{"formula": "Ge3SiO8", "sg": "C2", "case": "-1.6% biaxial strain in the (010) plane", "xc": "r2SCAN meta-GGA", "calculated band gap [eV]": 4.3}
{"formula": "γ-gallium(II) selenide", "case": "+1.5% biaxial strain in the (0001) plane", "xc": "HSE06@PBE", "remark": "doubtful: the step to a band edge, which was taken from another method's bands, may not hold here", "calculated band gap [eV]": 0.9, "observed": "unstrained GaSe (R3m): band gap 2.01 eV (295 K, photoluminescence peak)"}
{"formula": "KLaHf2O6", "sg": "Amm2", "case": "at 8 GPa, started as Amm2", "xc": "HSE06 hybrid DFT", "calculated band gap [eV]": 5.1}
{"formula": "PtCu", "sg": "P3m1, trigonal", "xc": "SCAN", "calculated band gap [eV]": 0.0}
{"formula": "In5Sn", "sg": "R32, rhombohedral", "case": "-2% biaxial strain in the (0001) plane", "xc": "PBE+SOC", "calculated band gap [eV]": 0.0}
{"formula": "In3GaO6", "sg": "R3, rhombohedral", "case": "+3% biaxial strain in the (0001) plane", "xc": "revTPSS", "calculated band gap [eV]": 0.8}
{"formula": "Cu2WS4", "sg": "P-42m", "case": "-1.5% biaxial strain in the (001) plane", "xc": "PBE0", "calculated band gap [eV]": 2.8, "observed": "unstrained Cu2WS4 (I-42m): band gap 2.1 eV (powder, diffuse reflectance)"}
{"formula": "1T-SnSe2", "sg": "P-3m1", "case": "+1.8% shear strain between [1-100] and [0001]", "xc": "r²SCAN+D3(BJ)", "calculated band gap [eV]": 0.9, "observed": "unstrained SnSe2 (P-3m1): band gap 1.0 eV"}
{"formula": "ZrCoAuIn", "sg": "P4mm, tetragonal", "xc": "GGA-PBE", "calculated band gap [eV]": 0.0}
{"formula": "MgHgS2", "sg": "R3m", "xc": "PBE0@PBE", "calculated band gap [eV]": 2.4}
{"formula": "ScPb2NbO6", "sg": "Pmm2, orthorhombic", "case": "-3% biaxial strain in the (010) plane", "xc": "B3LYP", "calculated band gap [eV]": 3.9, "observed": "unstrained ScPb2NbO6 (alloy, Pm-3m): band gap 3.2 eV (optical absorption edge)"}
{"formula": "Au4O3S3", "sg": "C2, monoclinic", "case": "+3% biaxial strain in the (001) plane", "xc": "HSE06@PBE", "calculated band gap [eV]": 1.0}
{"formula": "copper gallium telluride", "sg": "P4/mmm, tetragonal", "xc": "r2SCAN meta-GGA", "calculated band gap [eV]": 0.0, "observed": "CuGaTe2 (chalcopyrite, I-42d): band gap 1.24 eV"}
{"formula": "MgZnSi2O6", "sg": "Cm, monoclinic", "case": "on the lattice of MgZnGe2O6", "xc": "GGA-PBEsol", "calculated band gap [eV]": 1.6}
{"formula": "calcium tin oxide", "sg": "R-3, rhombohedral", "case": "+1% uniaxial strain along [0001], other dimensions held", "xc": "DFT-LDA", "calculated band gap [eV]": 3.0, "observed": "unstrained CaSnO3 (R-3): band gap 4.4 eV (powder, optical absorption)"}
{"formula": "CdSn3Cu2O6", "sg": "P4mm, tetragonal", "case": "-2.25% biaxial strain in the (001) plane", "xc": "PBE+D3(BJ)", "calculated band gap [eV]": 0.0}
{"formula": "PbZn3S4", "sg": "R3m, rhombohedral", "xc": "r2SCAN meta-GGA", "calculated band gap [eV]": 1.1}
{"formula": "yttrium trifluoride", "sg": "Pnma, orthorhombic", "case": "+4.5% biaxial strain in the (001) plane, other dimensions held", "xc": "HSE06@PBE", "calculated band gap [eV]": 9.3}
{"formula": "Al4Hf3C6", "sg": "R-3m, rhombohedral", "xc": "vdW-DF-C09", "calculated band gap [eV]": 0.0}
{"formula": "Ruddlesden-Popper Ba2PbO4", "sg": "I4/mmm", "case": "+3.6% shear strain between [001] and [110]", "xc": "PBEsol+D3(BJ)", "calculated band gap [eV]": 1.2, "observed": "unstrained Ba2PbO4 (I4/mmm): band gap 1.45 eV (powder, diffuse reflectance)"}
{"formula": "NaLuTi2O6", "sg": "Amm2, orthorhombic", "case": "at 5 GPa", "xc": "r²SCAN+rVV10", "calculated band gap [eV]": 2.8}
{"formula": "fluorite cadmium(II) fluoride", "case": "on the lattice of CaF2", "xc": "GW (G0W0 from PBE)", "calculated band gap [eV]": 5.1, "observed": "unstrained CdF2 (Fm-3m): band gap 7.8 eV (an indirect gap, at an unstated temperature)"}
{"formula": "tetragonal germanium(IV) sulfide", "sg": "I-42d, tetragonal", "xc": "PBE+D3(BJ)", "calculated band gap [eV]": 2.2, "observed": "GeS2 (amorphous): optical gap 3.07 eV (298 K, Tauc gap)"}
{"formula": "InGa2Sb2As", "sg": "I-4m2, tetragonal", "xc": "GGA-PBE", "calculated band gap [eV]": 0.0}
{"formula": "Sr2CaTi3O9", "sg": "P4/mmm, tetragonal", "xc": "LAK", "calculated band gap [eV]": 2.5}
{"formula": "Mg3SiGe2N6", "sg": "P31m, trigonal", "case": "P31m order with 67% unlike pairs", "xc": "GGA-PBEsol", "calculated band gap [eV]": 0.5}
{"formula": "W3VSSe7", "sg": "P3m1, trigonal", "xc": "PBE+D3(BJ)", "calculated band gap [eV]": 0.0}
{"formula": "PbBiSbTe4", "sg": "I-4m2", "case": "at 1 GPa", "xc": "TPSS", "calculated band gap [eV]": 0.0}
{"formula": "Ni2AuPb", "sg": "Fm-3m, cubic", "xc": "SCAN", "calculated band gap [eV]": 0.0}
{"formula": "SnSiO4", "sg": "I-4, tetragonal", "case": "+1% biaxial strain in the (110) plane, other dimensions held", "xc": "HSE06@PBE", "calculated band gap [eV]": 5.1}
{"formula": "NaMoO2", "sg": "R-3m, rhombohedral", "xc": "GGA-PBEsol", "calculated band gap [eV]": 0.0}
{"formula": "Mg4SnGeSi2N8", "sg": "P1, triclinic", "xc": "HSEsol", "calculated band gap [eV]": 3.9}